Calculated properties

Formula; Space group; System; Method; Volume [Å3/atom]; experiment
SnPSe3; P21/c; -1% uniaxial strain parallel to [100]; PET-MAD-S 1.6 (machine-learned potential); 26.6; unstrained SnPSe3 (P21/c): volume = 25.23 Å³/atom (diffraction)
Cu; Fm-3m; -; WC; 11.3; volume = 11.81 Å³/atom (diffraction)